Calculated properties

At the r2SCAN+U level, V3Fe5O12 (R3, No. 146) shows a total magnetic moment per atom of 0.45 μB/atom.

At the r2SCAN+U level, ScWO4 (Cm) shows a volumetric mass density of 6.90 g/cc.

According to r2SCAN+U, Ni7O8 (Fm-3m, No. 225) has an energy change from FM to the most stable non-FM ordering of -107 meV per magnetic atom.

At the r2SCAN+rVV10 level, Mo2KBr7 (Pmmn, No. 59) shows an atomic volume of 29.1 Å3/atom.

At the r2SCAN meta-GGA level, NdLiO2 (R-3m, No. 166) shows a ΔH_f of -2.84 eV per atom.

According to r2SCAN meta-GGA, Mg3CuAu2Al3 (P-62m) has a ΔH_f of -0.39 eV per atom.

At the r2SCAN+U level, Ti7F27 (C2/m, No. 12) shows a total magnetic moment per atom of 0.00 μB/atom.

According to r2SCAN+U, Co2NiSrO6 (P-1, No. 2) has a ΔH_f of -1.42 eV per atom.

At the r2SCAN+U level, vanadium(II) oxide (VO) (C2/m, No. 12) shows an absolute DOS spin polarization at E_F of 4 %.

According to r2SCAN+rVV10, FeOCl (Pmn21) has an atomic volume of 17.6 Å3/atom. When FeOCl (Pmmn) is measured, the volume is 16.47 Å³/atom (diffraction).

According to HSE06 hybrid DFT, CdNa2O2 (P21/c, No. 14) has a theoretical band gap E_g of 2.24 eV.

According to r2SCAN meta-GGA, NaAg2F6 (C2/c) has a total magnetic moment per atom of 0.00 μB/atom.

At the HSEsol level, PbCs2F6 (P-62m, No. 189) shows a theoretical band gap E_g of 4.17 eV.

At the r2SCAN+rVV10 level, AlPdKBr6 (P21/m, No. 11) shows a ΔH_f of -1.12 eV per atom.

At the r2SCAN meta-GGA level, ReFeLaO6 (P1, No. 1) shows an atomic volume of 12.8 Å3/atom.

At the r2SCAN meta-GGA level, LuIr2Si2 (P4/nmm) shows a volumetric mass density of 12.61 g/cc, an energy above the lowest-energy combination of other phases of 30 meV/atom, a crystal binding energy relative to isolated atoms of 6.67 eV per atom and a D(E_F) of 0.41 per eV per atom.

According to r2SCAN meta-GGA, GaReSi (P4/nmm, No. 129) has a shear modulus of elasticity of 171.2 GPa and a modulus of elasticity in tension of 408 GPa.

According to rev-vdW-DF2, bismuth selenide iodide (BiSeI) (Pnma, No. 62) has a ΔH_f of -0.42 eV per atom. When BiSeI (Pnma) is measured, the formation enthalpy is -103 kJ/mol (at 298 K, by electromotive force measurements).

At the DFT (PBE) level, Ta3MnO6 (P63/mcm, No. 193) shows a max. atomic moment of 4.17 μB, a magnetic polarization J of 0.00 T, an absolute DOS spin polarization at E_F of 0.0 % and an energy change from FM to the most stable non-FM ordering of -2 meV per magnetic atom.

At the r2SCAN meta-GGA level, GaPdV (F-43m, No. 216) shows a ΔH_f of -0.17 eV per atom.

According to DFT (PBE), Sc3Sb (Pm-3m, No. 221) has a total magnetic moment per atom of 0.49 μB/atom.

At the vdW-DF-cx level, As2S3 (P63cm) shows a volumetric mass density of 3.42 g/cc and an energy above the lowest-energy combination of other phases of 26 meV/atom. As measured, As2S3 (phase not stated) has a density of 3.43 g/cm³ (printed as specific gravity).

At the r2SCAN meta-GGA level, UY3N4 (I4/mmm, No. 139) shows an atomic volume of 14.7 Å3/atom.

According to r2SCAN+rVV10, NpNa2F6 (P321, No. 150) has a volumetric mass density of 5.99 g/cc, an energy above the lowest-energy combination of other phases of -42 meV/atom and a crystal binding energy relative to isolated atoms of 5.01 eV per atom.

According to DD-r2SCANH, Mg2NaPCl2 (P-3m1, No. 164) has a smallest vertical gap relative to the band gap E_g, both from DD-r2SCANH of 0.27 eV.

According to r2SCAN+U fit to orders, Monte Carlo, manganese difluoride (MnF2) (Pbcn, No. 60) has a Néel temperature from energy mapping of 58 K. Measurements on MnF2 (P42/mnm) find a Néel temperature of 66.5 K (heat capacity).

At the r2SCAN meta-GGA level, NiBa2F6 (I4/mmm, No. 139) shows a shear modulus of elasticity of 34 GPa and a modulus of elasticity in tension of 88 GPa.

According to r2SCAN meta-GGA, Cu5F14 (P-1, No. 2) has a max. atomic moment of 1.18 μB and a magnetic polarization J of 0.50 T.

At the r2SCAN meta-GGA level, FeMn2Ca3Ge3 (Cmme, No. 67) shows a max. atomic moment of 3.96 μB, a magnetic polarization J of 0.00 T and an energy change from FM to the most stable non-FM ordering of -194 meV per magnetic atom.

At the r2SCAN meta-GGA level, FeMo2B (Cmcm, No. 63) shows a total magnetic moment per atom of 0.00 μB/atom.

At the r2SCAN meta-GGA level, Mn4CsAsN2 (P4/mmm, No. 123) shows a volumetric mass density of 5.43 g/cc, an energy above the lowest-energy combination of other phases of 194 meV/atom, a crystal binding energy relative to isolated atoms of 3.67 eV per atom and a D(E_F) of 0.03 per eV per atom.

According to r2SCAN meta-GGA, TbTl4Te5 (R-3m, No. 166) has a ΔH_f of -0.62 eV per atom.